Computed values

Co [Fm-3m, No. 225], initial structure: Fmmm | PBEsol | density of states within about 0.2 eV of the Fermi energy 1.125 states/eV per atom | mean Fermi velocity ⟨v_F⟩ 3.856 10⁵ m/s | near-E_F spin polarization -73.22 % | highest spin magnetic moment among all atomic sites 1.707 Bohr magnetons | structural energy difference ΔE relative to the bcc phase -95.76 meV atom⁻¹ [experiment: Co (cubic close-packed (fcc), nanocrystalline, Fm-3m): ordered moment 1.8 μB (film, 21.6 nm, for Co, 300 K, SQUID magnetometry)]
MgLaYO4 [I4mm, No. 107] | r2SCAN (remark: doubtful) | reciprocal of the direction-averaged inverse hole effective mass 1.632 m_e
Ni2NBr [P3m1, No. 156] | PW91 | formation energy from the elements 0.15 eV/atom
ZrTaNb2N4 [P-6m2], +1.5% uniaxial strain along [0001] | PET-MAD-S 1.6 (machine-learned potential) | cell volume per atom 11.1 Å³/atom
BiTaSe4 [Cm, No. 8], biaxially strained by +2% in the (100) plane | PBE+D3(BJ) | density of states within about 0.2 eV of the Fermi energy 0.339 states/eV per atom | ΔE vs. the undeformed cell 6.731 meV atom⁻¹ | average in-plane stress (tensile positive) 2.213 GPa
SnPbBr4 [P2/m, No. 10] | r2SCAN (remark: doubtful: it includes the strain energy of another functional's geometry) | formation energy from the elements -1.05 eV/atom
ordered PbZr0.5Ti0.5O3 [Amm2, No. 38], under uniaxial strain of -2% in the [100] direction | PBEsol | ΔE vs. the undeformed cell 2.572 meV atom⁻¹ | σ (uniaxial, tension positive) -2.944 GPa
Zr2MoRh3 [R-3m, No. 166] | r2SCAN | density of states within about 0.2 eV of the Fermi energy 0.847 states/eV per atom
Li8SnO6 [P6_3cm, No. 185] | HSE06 | computed lowest direct band-gap energy E_dir 4.251 eV
ordered Ba0.5Ca0.5FCl [P4mm, No. 99], under uniaxial strain of +1.6% in the [001] direction | SevenNet-0 (machine-learned potential) | ΔE vs. the undeformed cell 0.567 meV atom⁻¹ | σ (uniaxial, tension positive) 0.538 GPa
Zr3Si3N8 [P-6, No. 174] | MACE-MPA-0+D3(BJ) (machine-learned potential) | c44 12.95 GPa | Hill-averaged Poisson ratio 0.433 | speed of sound (longitudinal, polycrystalline) 5.652 km s⁻¹ | polycrystalline transverse sound velocity 1.945 km s⁻¹ | elastic-constant Debye temperature T_D 279.1 K
NiTiCl6 [R3, No. 146], biaxially strained by -1.5% in the (0001) plane | revPBE | magnetization M 0.25 Bohr magnetons per atom
Zn3S2Se [I-4m2, No. 119], biaxially strained by -0.5% in the (001) plane | HSE06@PBE | computed bandgap 2.85 eV
Ga5AlAs6 [P3m1, No. 156] | PET-OMat-S (machine-learned potential) | c44 34.84 GPa | Hill-averaged Poisson ratio 0.235 | empirically estimated Vickers hardness 5.876 GPa | speed of sound (longitudinal, polycrystalline) 4.835 km s⁻¹ | polycrystalline transverse sound velocity 2.846 km s⁻¹ | elastic-constant Debye temperature T_D 326.6 K
In4Ga2P5As [Pm, No. 6], biaxially strained by +2% in the (100) plane | PBE | computed lowest direct band-gap energy E_dir 0.282 eV
ZrVW [Imma, No. 74], biaxially strained by -0.5% in the (001) plane | PBE | computed bandgap 0.00 eV
LaTiAl4 [P6/mmm, No. 191], under uniaxial strain of +3% in the [11-20] direction | rev-vdW-DF2 | density of states within about 0.2 eV of the Fermi energy 0.667 states/eV per atom | ΔE vs. the undeformed cell 6.988 meV atom⁻¹ | σ (uniaxial, tension positive) 3.717 GPa
HgTaSeS2, 2D form | HSE06@PBE | computed bandgap 2.42 eV
L10 FePt | PBEsol | a-axis length 2.686 Å | lattice parameter c 3.717 Å | calculated density 15.54 g cm⁻³ | mean nearest-neighbour distance 2.657 Å [experiment: a = 2.719, c = 3.722 Å (ordered FePt, small tetragonal cell); FePt (tetraferroplatinum, tetragonal, P4/mmm): density 15.16 g/cm³]
ordered Sn0.5Si0.5O2 [Cmmm, No. 65], biaxially strained by +1.5% in the (010) plane | r2SCAN+rVV10 | effective mass of electrons 0.28 m_e
CuAu-type NiPt, AFM stacking of FM (110) layers | r2SCAN | computed bandgap 0.00 eV [experiment: Pt0.5Ni0.5 (alloy, disordered fcc, Fm-3m): band gap 0 eV (a metal, no gap)]
Cs2NaInF6 [Fm-3m] | PBE | cell volume per atom 18.8 Å³/atom [experiment: volume 17.65 Å³/atom (diffraction)]
Li4AgInSn2 [R-3m, No. 166] | PET-OMat-S (machine-learned potential) | c44 12.19 GPa
ordered Ca0.5Ba0.5HfO3 [P4/mmm, No. 123] | PBE | bulk modulus 162 GPa